With HSE06, we obtain for Al1 Cu2 In1 O4 (space group P-3m1, #164) (lattice parameters set to ScCu2InO4 values) a calculated E_gap of 1.89 eV. Calculations on B2 MgY with PBE (remark: doubtful) yield a ⟨v_F⟩ of 2.962 10⁵ m/s. Calculations on Al1 Ga1 In1 N3 (space group Cm, #8) (+1.2% biaxial strain parallel to (010)) with PBE yield a maximum first-shell bond length around aluminum of 1.985 Å and an out-of-plane strain normal to (010) of -0.749 %. With PBEsol, we obtain for Cu1 Mo9 Ti2 (space group C2/m, #12) (shear strain of +1.12% between the [100] and [001] directions) a mean nearest-neighbour distance of 2.650 Å, a distance from titanium to the closest atom in its first coordination shell of 2.647 Å and a maximum first-shell bond length around titanium of 3.189 Å. Calculations on Ga1 In1 Se6 Y2 (space group P-3m1, #164) with PET-MAD-S 1.6 (machine-learned potential) (remark: without LO-TO splitting) yield a highest optical phonon frequency at Γ of 275 1/cm. Calculations on Mg2HfSnO6 (space group I4/m) with PBEsol (remark: doubtful) yield an orientationally averaged effective hole mass (harmonic average) of 1.415 m_e. Calculations on K2TiF6 (space group P-3m1) (+1.5% shear strain between [11-20] and [1-100]) with PBEsol yield a mean nearest-neighbour distance of 2.078 Å, a distance from titanium to the closest atom in its first coordination shell of 1.871 Å and a maximum first-shell bond length around titanium of 1.874 Å. With r2SCAN, we obtain for Ca1 P4 Pd4 Zr1 (space group C2/m, #12) a lattice parameter a of 10.70 Å, a length of lattice vector b of 4.007 Å, a c of 8.086 Å, a ρ of 7.041 g/cm3, a mean nearest-neighbour distance of 2.432 Å and a cell angle beta (conventional cell) of 112.1 deg. With PBE, we obtain for Al3 Co1 Cu1 Ru1 (space group Amm2, #38) (under uniaxial strain of +1.2% in the [100] direction) a lattice parameter a of 3.042 Å, a length of lattice vector b of 4.117 Å, a c of 12.42 Å, a ρ of 6.499 g/cm3, a mean nearest-neighbour distance of 2.528 Å and a distance from copper to the closest atom in its first coordination shell of 2.560 Å. With SevenNet-0 (machine-learned potential), we obtain for B1 Ga1 P2 (space group P3m1, #156) (+1% biaxial strain parallel to (0001)) an average volume per atom of 15.8 A^3/atom. Calculations on Nb1 O4 W1 (space group Cmmm, #65) with PBEsol yield a heat of formation of -2.29 eV per atom. With PET-OMAD-S (machine-learned potential), we obtain for Al2 C4 Ti3 W3 (space group P3m1, #156) a single-crystal elastic constant C44 of 146.5 GPa. Calculations on pyrite-type ZnS2 with PET-MAD-S 1.6 (machine-learned potential) yield an average volume per atom of 17.5 A^3/atom. Calculations on CsCl-type ZrZn with optB88-vdW yield a heat of formation of -0.28 eV per atom. With r2SCAN, we obtain for Mo1 N3 Ti2 (space group P-3m1, #164) (remark: doubtful: it includes the strain energy of another functional's geometry) a heat of formation of -1.40 eV per atom. With PBE, we obtain for Co1 Ge1 Ni1 Si1 (space group P21, #4) (-1% biaxial strain parallel to (010)) a maximum first-shell bond length around silicon of 2.864 Å and an out-of-plane strain normal to (010) of 1.060 %. With PBE0@PBE, we obtain for C1 Cl2 P2 Sr2 (space group C2/m, #12) (-3% biaxial strain parallel to (001)) a calculated E_gap of 2.83 eV. With PBE+D3(BJ), we obtain for Au1 Cu2 I3 (space group P3m1, #156) (under uniaxial strain of +2.4% in the [11-20] direction) a calculated lowest direct band-gap energy E_dir of 0.575 eV. Calculations on Al1 B1 N2 (space group P-4m2, #115) (biaxially strained by -3.6% in the (001) plane, cell otherwise fixed) with LDA yield a mean nearest-neighbour distance of 1.639 Å, a distance from aluminum to the closest atom in its first coordination shell of 1.797 Å and a maximum first-shell bond length around aluminum of 1.797 Å. With RPBE, we obtain for C3 Si2 (space group R3m, #160) (remark: doubtful) an electronic DOS in a window of about ±0.2 eV centered on the Fermi energy of 0.196 states/eV per atom. With PET-OMat-S (machine-learned potential), we obtain for beta-AuCd (remark: without LO-TO splitting) a highest optical phonon frequency at Γ of 109 1/cm. With PBE, we obtain for Al1 Ga1 In3 Sb5 (space group Cm, #8) (under uniaxial strain of +0.5% in the [100] direction) a strain energy of 0.171 meV per atom and a uniaxial stress σ (positive in tension) of 0.341 GPa. Calculations on Au5 Ir5 Na1 Y1 (space group Cmm2, #35) with PBEsol yield an electronic DOS in a window of about ±0.4 eV centered on the Fermi energy of 0.704 states/eV per atom. Calculations on Ti3Hf (space group P63/mmc) with PBEsol yield a calculated E_gap of 0.00 eV. With HSE06@PBE, we obtain for SiO2 (space group Cc) a calculated E_gap of 7.36 eV. When SiO2 (phase not stated) is measured, the band gap is 9.0 eV (300 K). Calculations on As1 Ga1 (space group P63/mmc, #194) with PBEsol yield a bulk modulus B_0 of 78 GPa. As measured, As1 Ga1 (F-43m) has a bulk modulus of 74.8 GPa. With LDA, we obtain for Ag2 Si2 Sr1 (space group I4/mmm, #139) (at 4 gigapascals) an electronic DOS in a window of about ±0.2 eV centered on the Fermi energy of 0.272 states/eV per atom. With optB86b-vdW, we obtain for ordered Ge0.125Si0.875 (space group Amm2, #38) (-1% biaxial strain parallel to (100)) an orientationally averaged effective hole mass (harmonic average) of 0.216 m_e. Calculations on WMo6C7 (space group Cm) (-2% biaxial strain in the (100) plane) with PBE yield a lattice parameter a of 7.670 Å, a length of lattice vector b of 2.859 Å, a c of 12.94 Å, a ρ of 9.879 g/cm3, a mean nearest-neighbour distance of 2.153 Å and a distance from tungsten to the closest atom in its first coordination shell of 2.154 Å. With r2SCAN, we obtain for C5 Si4 Ti1 (space group R3m, #160) (remark: doubtful: it includes the strain energy of another functional's geometry) a heat of formation of -0.29 eV per atom. Calculations on Cu2AsBr (space group P3m1) with PBE+D3(BJ) yield an average volume per atom of 20.2 A^3/atom. With HSE06@PBE, we obtain for ordered Cd0.5Zn0.5S (space group Cm, #8) a calculated lowest direct band-gap energy E_dir of 2.541 eV.